Computed values

## lithium tantalum oxide LiTaO₂ (P6₃/mmc)
DFT (r2SCAN) results
thermal expansion coefficient along the a axis at room temperature: 7.6 10⁻⁶/K
αb (300 K): 7.6 10⁻⁶/K
αc(300 K): 18.1 10⁻⁶/K

## LiBC (P63/mmc)
DFT (r2SCAN) results
thermal expansion coefficient along the a axis at room temperature: 2.6 10⁻⁶/K
αb (300 K): 2.6 10⁻⁶/K
αc(300 K): 23.0 10⁻⁶/K

## Li4(OH)3Br (P21/m)
DFT (r2SCAN) results
thermal expansion coefficient along the a axis at room temperature: 27.0 10⁻⁶/K
αb (300 K): 28.0 10⁻⁶/K
αc(300 K): 30.0 10⁻⁶/K

## zinc tin oxide Zn₂SnO₄ (P4₁22)
DFT (r2SCAN) results
thermal expansion coefficient along the a axis at room temperature: 7.0 10⁻⁶/K
αb (300 K): 7.0 10⁻⁶/K
αc(300 K): 7.4 10⁻⁶/K

## Ba2In2O5 (Ima2)
DFT (r2SCAN) results
thermal expansion coefficient along the a axis at room temperature: 16.5 10⁻⁶/K
αb (300 K): 2.8 10⁻⁶/K
αc(300 K): 10.1 10⁻⁶/K

## karrooite (MgTi2O5) (Cmcm)
DFT (r2SCAN) results
thermal expansion coefficient along the a axis at room temperature: 3.7 10⁻⁶/K
αb (300 K): 7.2 10⁻⁶/K
αc(300 K): 10.1 10⁻⁶/K
expt.: linear thermal expansion coefficient = 8.22 10⁻⁶/K (298 to 773 K), linear thermal expansion coefficient = 15.64 10⁻⁶/K (pseudobrookite, along c, 298 to 873 K, in situ neutron powder diffraction)

## CaFe2O4-type BaGd₂O₄
DFT (r2SCAN) results
thermal expansion coefficient along the a axis at room temperature: 13.3 10⁻⁶/K
αb (300 K): 8.6 10⁻⁶/K
αc(300 K): 8.5 10⁻⁶/K

## Mg₃BN₃ (P4/mmm)
DFT (r2SCAN) results
thermal expansion coefficient along the a axis at room temperature: 15.2 10⁻⁶/K
αb (300 K): 15.2 10⁻⁶/K
αc(300 K): 4.1 10⁻⁶/K

## LaSi3N5 (P212121)
DFT (r2SCAN) results
thermal expansion coefficient along the a axis at room temperature: 4.8 10⁻⁶/K
αb (300 K): 1.0 10⁻⁶/K
αc(300 K): 6.3 10⁻⁶/K

## beta-TeO₃
DFT (r2SCAN) results
thermal expansion coefficient along the a axis at room temperature: 9.3 10⁻⁶/K
αb (300 K): 9.3 10⁻⁶/K
αc(300 K): 4.3 10⁻⁶/K

## zirconium silver antimonide Zr₅AgSb₃ (P6₃/mcm)
DFT (r2SCAN) results
thermal expansion coefficient along the a axis at room temperature: 8.3 10⁻⁶/K
αb (300 K): 8.3 10⁻⁶/K
αc(300 K): 12.7 10⁻⁶/K

## rhombohedral perovskite LaAlO₃
DFT (r2SCAN) results
thermal expansion coefficient along the a axis at room temperature: 6.5 10⁻⁶/K
αb (300 K): 6.5 10⁻⁶/K
αc(300 K): 10.9 10⁻⁶/K
expt.: linear thermal expansion coefficient = 10 10⁻⁶/K (rhombohedral perovskite, approximate value), linear thermal expansion coefficient = 10 10⁻⁶/K (pseudocubic perovskite, single crystal)